compound & space group & system & method & remark & result & expt. \\
\hline
Ru4RhHf5 & P4/mmm & biaxially strained by +2% in the (001) plane, cell otherwise fixed & mBEEF & doubtful & N(E) within ~0.2 eV of EF 0.349 states/eV per atom & - \\
TaGaO4 & P1 & - & GW (G0W0 from r2SCAN) & - & calculated band gap 4.89 eV & TaGaO4 (P2/c): band gap 4.61 eV (powder, diffuse reflectance) \\
GeSiO4 & C2221 & +0.5% biaxial strain in the (010) plane & GGA-PBEsol & - & a 7.111 angstrom; b-axis lattice constant 7.072 angstrom; unit-cell edge length c 7.049 angstrom; density 3.086 g/cc; mean NN distance 1.649 angstrom; minimum first-shell coordination distance d_min of O 1.630 angstrom & - \\
PdPtNiTe6 & P312 & - & MS-B86bl & - & N(E) within ~0.2 eV of EF 0.444 states/eV per atom & - \\
NiRhP & P4/nmm & - & LDA & - & N(E) within ~0.2 eV of EF 0.131 states/eV per atom; G_Hill 100.5 GPa; Young's modulus E in the Hill approximation 268.6 GPa; elastic stiffness coefficient c11 353.1 GPa; elastic stiffness coefficient c12 220.0 GPa; elastic stiffness coefficient c13 211.4 GPa & - \\
Cd2SnGeAs4 & I-42m & +4.5% shear strain between [110] and [001] & r²SCAN & - & mean NN distance 2.525 angstrom; minimum first-shell coordination distance d_min of As 2.449 angstrom; longest As–neighbour distance in the first coordination sphere 2.684 angstrom & - \\
In2GaP3 & Immm & - & PET-MAD-S 1.6 (machine-learned potential) & - & formation energy per atom -0.05 eV atom⁻¹ & - \\
Ru2PtNiAl4 & P4mm & - & MACE-MPA-0 (machine-learned potential) & - & mean atomic volume 13.4 Å³/atom & - \\
Sc3Ir2Cd3 & P-62m & - & GGA-PBEsol & - & N(E) within ~0.2 eV of EF 0.677 states/eV per atom; G_Hill 43.03 GPa; Young's modulus E in the Hill approximation 114.1 GPa; elastic stiffness coefficient c11 171.0 GPa; elastic stiffness coefficient c12 92.62 GPa; elastic stiffness coefficient c13 74.53 GPa & - \\
Ge3SnS3Te & Amm2 & - & r²SCAN & - & formation energy per atom -0.14 eV atom⁻¹ & - \\
La2AsTe & P6_3/mmc & - & MACE-MPA-0 (machine-learned potential) & - & formation energy per atom -1.64 eV atom⁻¹ & - \\
C2H12F6N6Ti & C2/m & - & r2SCAN-L & - & calculated band gap 2.99 eV & - \\
FePd4Pt4 & C2/m & - & GGA-PBEsol & - & density 16.07 g/cc; mean NN distance 2.687 angstrom; a 8.665 angstrom; b-axis lattice constant 3.880 angstrom; unit-cell edge length c 8.174 angstrom; β (conventional cell) 108.3 ° & - \\
Tl2AsGeH & P2_1/m & - & mBEEF & - & N(E) within ~0.2 eV of EF 0.182 states/eV per atom & - \\
CuBaSO6 & P312 & - & PBEsol+DMFT & - & largest screened d-shell local moment in the paramagnetic phase 0.221 Bohr magnetons; largest instantaneous d-shell magnetic moment 0.943 Bohr magnetons; quasiparticle mass enhancement 1.212 & - \\
Bi2OsLiO6 & R3 & - & GGA-PBEsol & doubtful: the smearing may have much effect on the result & highest spin moment of any atom 1.843 Bohr magnetons & - \\